Task: estimate the PET-OMAD-S (machine-learned potential) result for orthorhombic LaBiIn₂O₆ [Pmn2₁].
Answer: mean atomic volume 14 A^3/atom

Task: estimate the LDA result for tetragonal RhPtAl₂ [P4/mmm].
Answer: mean atomic volume 13 A^3/atom

Task: estimate the r2SCAN+D3(BJ) result for trigonal TiPt₃S₄Se₄ [P3m1] (at 1 gigapascals).
Answer: mean atomic volume 20 A^3/atom

Task: estimate the r²SCAN result for hexagonal Sr₂CuZn₂Sb₃ [P6₃/mmc] (at 1.5 gigapascals).
Answer: mean atomic volume 26 A^3/atom

Q: What does GGA-PBEsol give for tetragonal RbLiZnTe₂ [I-4m2]?
A: The mean atomic volume is 29 A^3/atom.

Q: What does mBEEF give for rhombohedral KLiInAs [R3m]?
A: The mean atomic volume is 28 A^3/atom.

Q: What does vdW-DF2 give for rhombohedral Al₂B₃N₃As₂ [R3m]?
A: The mean atomic volume is 12 A^3/atom.

Q: What does SOGGA give for Sc2SbBi [R-3m]?
A: The mean atomic volume is 25 A^3/atom.

Q: What does rev-vdW-DF2 give for monoclinic Bi₆S₂Te₇ [C2/m]?
A: The mean atomic volume is 33 A^3/atom.

Q: What does HSE give for ScYAl2N4 [Cmmm] (at 6 GPa)?
A: The mean atomic volume is 11 A^3/atom.

Task: estimate the HSE result for tetragonal NiCuAl₂ [P4/mmm] (+2% equibiaxial strain in (001)).
Answer: mean atomic volume 13 A^3/atom

Q: What does MS2 give for AuGeSb [F-43m]?
A: The mean atomic volume is 23 A^3/atom.

Task: estimate the rev-vdW-DF2 result for HgSnS [Cmcm].
Answer: mean atomic volume 27 A^3/atom

In experiments on ZnO (P63mc), the volume is 11.90 Å³/atom (293 K, diffraction).
Task: estimate the rigid-ion Morse (force field) result for trigonal ZnO (zinc(II) oxide) [P3m1].
Answer: mean atomic volume 12 A^3/atom

Q: What does optB88-vdW give for orthorhombic Ba₃BiAs₄ [Immm] (uniaxial strain ∥ [001]: +2.25%)?
A: The mean atomic volume is 35 A^3/atom.

Q: What does MEAM (force field) give for cubic V₃Co [Pm-3n] (-2% equibiaxial strain in (110))?
A: The mean atomic volume is 13 A^3/atom.

Q: What does PET-OMat-S (machine-learned potential) give for orthorhombic LaMn₂SiN [Cmcm] (uniaxial strain ∥ [100]: -1.5%)?
A: The mean atomic volume is 15 A^3/atom.

Task: estimate the r2SCAN+rVV10 result for tetragonal Hf₂FePtSb₂ [I-42d] (-1.2% equibiaxial strain in (001)).
Answer: mean atomic volume 19 A^3/atom

Task: estimate the PET-OMat-S (machine-learned potential) result for tetragonal Sc₆AlN₇ [I4/mmm] (at 6 gigapascals).
Answer: mean atomic volume 11 A^3/atom

Experiment gives RhSn (P213) a volume of 16.92 Å³/atom (diffraction).
Q: What does r²SCAN give for RhSn [Pm-3m]?
A: The mean atomic volume is 17 A^3/atom.

When unstrained PbZrO3 (Amm2) is measured, the volume is 14.36 Å³/atom (diffraction).
Q: What does GGA-PBEsol give for orthorhombic PbZrO₃ (PZO) [Amm2] (uniaxial strain ∥ [001]: +0.75%)?
A: The mean atomic volume is 15 A^3/atom.

Task: estimate the r²SCAN result for VCu3 [P63/mmc] (remark: not the ground state).
Answer: mean atomic volume 12 A^3/atom

Q: What does CHGNet 0.3.0 (machine-learned potential) give for Hf3Fe [Cmcm] (+1% biaxial strain in the (001) plane) (remark: doubtful: it relaxed to a cell whose proportions differ from the given one's by over 8%)?
A: The mean atomic volume is 19 A^3/atom.

Task: estimate the LDA result for TaMnCo2 [P4/mmm] (spins up-up-down).
Answer: mean atomic volume 12 A^3/atom

Q: What does GGA-PBEsol give for tetragonal ZrIrCuAl [P4₂/mmc]?
A: The mean atomic volume is 15 A^3/atom.

Q: What does GGA-PBEsol give for hexagonal CoReAs₂ [P6₃/mmc]?
A: The mean atomic volume is 14 A^3/atom.

Q: What does LDA give for trigonal Na₂TeF₆ [P-31m] (P-31m-ordered, unlike-pair fraction 33%)?
A: The mean atomic volume is 12 A^3/atom.

As measured, unstrained SrCuSF (P4/nmm) has a volume of 16.94 Å³/atom (diffraction).
Task: estimate the HSE result for SrCuSF [P4/nmm] (-1.2% uniaxial strain along [001]).
Answer: mean atomic volume 17 A^3/atom

Q: What does mBEEF give for UPdAu4 [F-43m]?
A: The mean atomic volume is 18 A^3/atom.

Task: estimate the r2SCAN+D3(BJ) result for orthorhombic CH₄N₂O [P2₁2₁2] (at 0.5 gigapascals).
Answer: mean atomic volume 8 A^3/atom

Task: estimate the PET-OMat-S (machine-learned potential) result for orthorhombic TaWIr₃Co₃ [Amm2].
Answer: mean atomic volume 14 A^3/atom

Q: What does GGA-PBEsol give for tetragonal Pt₂NiAl₃ [P-4m2] (at 12 gigapascals)?
A: The mean atomic volume is 15 A^3/atom.